Calculated properties

hexagonal close-packed Ru, +1.5% biaxial strain parallel to (10-10) by GFN1-xTB (tight binding) → volume 14 Å³/atom; vs measured: unstrained Ru (P63/mmc): volume 13.55 Å³/atom (diffraction)
ScInAl2N4 (P3m1) by rSCAN → energy of formation -1.2 eV/atom